Task: estimate the r²SCAN+rVV10 result for B2 LiAu ([001]–[110] shear strain: +4.5%).
Answer: density of states within about 0.2 eV of the Fermi level 0.227 states/eV per atom, energy relative to the unstrained cell 4.830 meV/atom and shear stress 2.241 GPa

Q: What does DFT-LDA give for B27-TiB (+0.5% equibiaxial strain in (001))?
A: The density of states within about 0.2 eV of the Fermi level is 0.504 states/eV per atom, the energy relative to the unstrained cell is 0.565 meV/atom and the mean in-plane stress, positive in tension is 2.811 GPa.

Q: What does PBEsol+SOC give for GaAs (gallium arsenide) (space group P6₃/mmc)?
A: The density of states within about 0.2 eV of the Fermi level is 0.449 states/eV per atom.

Experimentally, Pb (Fm-3m) at ambient pressure has a plasma energy of 7.36 eV (from a Drude fit to permittivity).
Q: What does DFT-LDA give for face-centered cubic Pb (under 2 GPa pressure)?
A: The density of states within about 0.2 eV of the Fermi level is 0.478 states/eV per atom, the mean Fermi velocity is 14.59 10⁵ m/s, the Drude plasma energy (mean over directions) is 9.742 eV and the resistivity times mean free path, ρλ (mean over directions) is 7.743 10⁻¹⁶ Ω m².

Task: estimate the r²SCAN result for CoPd₃Ni₂Si₃ (cobalt palladium nickel silicide) (space group I4̄m2) (under 12 GPa pressure).
Answer: density of states within about 0.2 eV of the Fermi level 0.588 states/eV per atom

Task: estimate the GGA-PBE result for NiSi (nickel silicide) (space group Pmmn).
Answer: density of states within about 0.2 eV of the Fermi level 0.294 states/eV per atom and mean Fermi velocity 5.593 10⁵ m/s

Q: What does DFT-LDA give for La₂TiFeO₆ (lanthanum titanium iron oxide) (space group Fm3̄m)?
A: The density of states within about 0.2 eV of the Fermi level is 0.355 states/eV per atom, the spin polarisation near the Fermi level is -57.55 % and the largest spin moment on one atom is 3.398 μB.

Q: What does DFT-LDA give for ordered NiGe₀.₅Si₀.₅ (space group Pmn2₁) (-1% equibiaxial strain in (001))?
A: The density of states within about 0.2 eV of the Fermi level is 0.300 states/eV per atom.

When FeCo (Pm-3m) is measured, the ordered moment is 3.05 μB (ordered CsCl type, for Fe, approximate).
Task: estimate the r²SCAN result for B2 FeCo.
Answer: density of states within about 0.2 eV of the Fermi level 0.246 states/eV per atom, spin polarisation near the Fermi level 13.23 % and largest spin moment on one atom 3.212 μB

Task: estimate the r²SCAN+rVV10 result for Hf2N (space group P42/mnm).
Answer: density of states within about 0.2 eV of the Fermi level 0.388 states/eV per atom

Q: What does GGA-PBEsol give for MnFe₂NiB₂ (manganese iron nickel boride) (space group Fmm2) ([100]–[010] shear strain: +5.4%)?
A: The density of states within about 0.2 eV of the Fermi level is 0.638 states/eV per atom, the spin polarisation near the Fermi level is 8.09 %, the largest spin moment on one atom is 1.906 μB, the energy relative to the unstrained cell is 12.12 meV/atom and the shear stress is 8.246 GPa.

Task: estimate the GGA-PBEsol result for Zr₂FePt₃ intermetallic (space group R3̄m) ([0001]–[11̄00] shear strain: +3.6%).
Answer: density of states within about 0.2 eV of the Fermi level 1.005 states/eV per atom, spin polarisation near the Fermi level -39.81 %, largest spin moment on one atom 2.316 μB, energy relative to the unstrained cell 4.694 meV/atom and shear stress 2.713 GPa

Q: What does WC+SOC give for CuAl2-type Zr₂Ni?
A: The density of states within about 0.2 eV of the Fermi level is 1.102 states/eV per atom.

Task: estimate the DFT-LDA result for NaAlSi (space group P4/nmm) (-0.5% biaxial strain in the (110) plane).
Answer: density of states within about 0.2 eV of the Fermi level 0.141 states/eV per atom, energy relative to the unstrained cell 0.218 meV/atom and mean in-plane stress, positive in tension -0.371 GPa

Task: estimate the DFT-LDA result for GeSi₂C₂ (space group R3m) (under biaxial strain of +1.6% in the (0001) plane, other dimensions fixed).
Answer: density of states within about 0.2 eV of the Fermi level 0.121 states/eV per atom

Task: estimate the DFT-LDA result for ordered Sn₀.₆Ge₀.₄ (space group P4/mbm).
Answer: density of states within about 0.2 eV of the Fermi level 0.469 states/eV per atom